First-principles data

With TPSS, we obtain for Na4Au2PBi (space group Amm2) an atomic volume of 25 Å3/atom.
Calculations on NbTe2Br2 (space group P-1) with PET-OMat-S+D3(BJ) (machine-learned potential) (remark: without LO-TO splitting) yield a highest phonon wavenumber at q = 0 (without LO–TO splitting) of 256 cm⁻¹.
Calculations on AuK4Cl3 (space group Pm-3m) with DFT-r2SCAN yield a harmonic mean of the directional hole effective masses of 3.632 m0.
With DFT-HSE06, we obtain for Bi2RbAgS4 (space group C2) a formation energy from the elements of -0.5 eV per atom.
Calculations on SiC (space group P-6m2) with ωB97X yield a calculated smallest valence-to-conduction band gap at the same k-point of 7.339 eV. Experiment gives SiC (cubic, F-43m) a smallest direct gap of 6.0 eV (300 K).
With WC, we obtain for CaKBr3 (space group Cmcm) ((001) biaxial strain, ε = -2.25%) a min. optical phonon freq. at Γ (imag. as negative) of 40.55 cm⁻¹.
Calculations on Li2TeI3Br3 (space group Cm) with HSE06+D3 yield a D_calc of 4.267 g/cm³, an average nearest-neighbour interatomic distance of 2.723 Å, a cell parameter a of 7.050 Å, a cell length b of 12.17 Å, a lattice constant c of 6.917 Å and a β (conventional cell) of 92.14 °.
Calculations on TaAlW6 (space group P4/mmm) with MACE-MPA-0 (machine-learned potential) yield a min. optical phonon freq. at Γ (imag. as negative) of 106.2 cm⁻¹.
Calculations on AlScInN3 (space group C2/m) with DFT-PBEsol yield a shear modulus (VRH average) of 130.2 GPa, a Young's modulus E in the Hill approximation of 323.3 GPa, a Γ-point frequency of the computational cell's topmost phonon branch of 653.5 cm⁻¹, a Voigt-Reuss-Hill Poisson ratio ν_VRH of 0.241, a polycrystalline longitudinal sound velocity of 8.037 km s⁻¹ and an isotropic aggregate V_S of 4.692 km s⁻¹.
Calculations on CdSnS2 (space group P4/mmm) with DFT-r2SCAN yield a min. optical phonon freq. at Γ (imag. as negative) of 41.96 cm⁻¹.
With DFT-HSE06, we obtain for AgScMnCl6 (space group P312) a maximum site-projected spin moment of 4.618 μB.
Calculations on Mg2Ge2PBi3 (space group C2) (shear strain of +6.75% between the [001] and [010] directions) with DFT-PBEsol yield a strain energy per atom of 2.846 meV/atom and a shear component of the stress tensor of 0.711 GPa.
With DFT (LDA), we obtain for Sc2S (space group P6_3mc) an atomic volume of 19 Å3/atom.
With DFT-HSE06, we obtain for K6F4BrCl (space group C2/m) a calculated E_gap of 6.3 eV.
With vdW-DF-cx+SOC, we obtain for VWS2Te2 (space group P3m1) (on the lattice of NbWS2Te2) a density of states within about 0.2 eV of the Fermi energy of 0.372 states/eV per atom, a maximum site-projected spin moment of 0.683 μB and a largest magnitude of the atomic orbital moment μ_L of 0.019 μB.
With DFT-PBEsol, we obtain for Be3N2 (space group P6_3/mmc) a calculated E_gap of 3.2 eV. Experiment gives Be3N2 (Ia-3) a band gap of 3.8 eV (film, ellipsometry).
With DFT-r2SCAN, we obtain for In2MgGeO6 (space group R3) a cell parameter a of 5.249 Å, a lattice constant c of 13.84 Å, a D_calc of 6.377 g/cm³ and an average nearest-neighbour interatomic distance of 1.965 Å.
With SG4, we obtain for VIrCo (space group P63/mmc) a C33 of 595.7 GPa, a C44 of 136.4 GPa, a Voigt-Reuss-Hill Poisson ratio ν_VRH of 0.277, a polycrystalline longitudinal sound velocity of 6.153 km s⁻¹, an isotropic aggregate V_S of 3.420 km s⁻¹ and a Debye temperature derived from elastic moduli of 492.9 K.
Calculations on ordered In0.5GaAl0.5NAs (space group Pm) (pressure: 4 GPa) with PBEsol+D3(BJ) yield a density of states within about 0.2 eV of the Fermi energy of 0.146 states/eV per atom.
Calculations on MoWN (space group P4/nmm) with PET-MAD-S 1.6 (machine-learned potential) yield a formation energy from the elements of -0.2 eV per atom.
With DFT-HSE06, we obtain for AuPd2Zr (space group I4/mmm) a C13 of 135.8 GPa, a C33 of 260.5 GPa, a C44 of 88.16 GPa, a Voigt-Reuss-Hill Poisson ratio ν_VRH of 0.320, a polycrystalline longitudinal sound velocity of 4.676 km s⁻¹ and an isotropic aggregate V_S of 2.407 km s⁻¹.
With DFT-PBEsol, we obtain for Ca3SbBr3 (space group Pm-3m) (remark: doubtful: two programs disagree under PBEsol) a directionally averaged lattice thermal conductivity κ_L at 300 K of 2.080 W/mK and a Tr(κ_L)/3 at 300 K with zero isotopic mass variance of 2.105 W/mK.
With r2SCAN+D3(BJ), we obtain for VNa2KO4 (space group I-42m) an electron effective mass of 2.38 m0.
Calculations on LiNi7 (space group Fm-3m) (on the lattice of PtNi7) with PET-OMat-S (machine-learned potential) yield a min. optical phonon freq. at Γ (imag. as negative) of 122.8 cm⁻¹.